SiGe (#156), +3.6% biaxial strain in the (0001) plane, other dimensions held by GFN1-xTB (tight binding) (remark: without LO-TO splitting) → maximum zone-center phonon frequency (no LO-TO splitting) 349 cm⁻¹; vs experiment: Si0.5Ge0.5 (diamond-type random alloy, Fd-3m): highest zone-centre phonon 490 cm⁻¹ (film, 300 K, Raman scattering)
TaRuRhCo (Pmmm), +1.5% uniaxial strain along [010] by PET-OMat-S (machine-learned potential) (remark: without LO-TO splitting) → maximum zone-center phonon frequency (no LO-TO splitting) 218 cm⁻¹